Compound  Symmetry  System  Functional  Work function [eV]  lab value
Pa3Sb(111) surface  Pm-3m  -  DFT (PBE)  3.40  -
rock-salt indium(II) selenide(331) surface  -  -  DFT (PBE)  4.15  InSe (R3m): work function 4.5 eV ((001) face, XPS secondary-electron cutoff)
TiNiSi-type LaPtSn  Pnma  (100) surface  r2SCAN+rVV10  2.51  -
ZrAu2Hg  Fm-3m  (331) surface  DFT (r2SCAN)  4.49  -
B2 LuPd(211) surface  -  -  DFT (PBE)  3.27  -
LaAl2Si2(01-11) surface  P-3m1  -  DFT (r2SCAN)  3.37  -
AcAlGe(011) surface  Imma  -  DFT (r2SCAN)  2.26  -
IrPtSi  Pnma  (001) surface  DFT (r2SCAN)  5.37  -
Hf2Bi(001) surface  I4/mmm  -  r2SCAN+rVV10  4.39  -
CsPt2Zn(001) surface  Cmmm  -  DFT (PBE)  1.43  -
La2RhSi2(20-1) surface  C2/m  -  DFT (r2SCAN)  2.20  -
NbRh3(10-11) surface  P63/mmc  -  DFT (PBE)  4.43  -
KNi3Sn5  P6/mmm  (0001) surface, no spin  DFT (PBE)  1.92  -
AuBe(110) surface  Pm-3m  -  DFT (PBE)  5.01  -
MoSi2-type Ti2Pd(001) surface  I4/mmm  -  DFT (r2SCAN)  4.15  -
Pt2Ge(112) surface  Pnma  -  DFT (r2SCAN)  5.17  -
Er3Pt4(11-20) surface  R-3  -  DFT (r2SCAN)  4.06  -
B2 TiZn(110) surface  -  -  r2SCAN+rVV10  4.47  -
rock-salt yttrium monosulphide(100) surface  Fm-3m  -  DFT (r2SCAN)  2.25  -
Ba5LaBi3(001) surface  Fmmm  -  DFT (PBE)  1.77  -
LaCu2Si2  I4/mmm  (112) surface  DFT (r2SCAN)  3.97  -
BaCe2Rh6  R-3m  (0001) surface  DFT (PBE)  2.25  -
LiSr2Pt  Fm-3m  (111) surface  DFT (r2SCAN)  2.65  -
BaCa  Pm-3m  (110) surface  r2SCAN+rVV10  2.49  -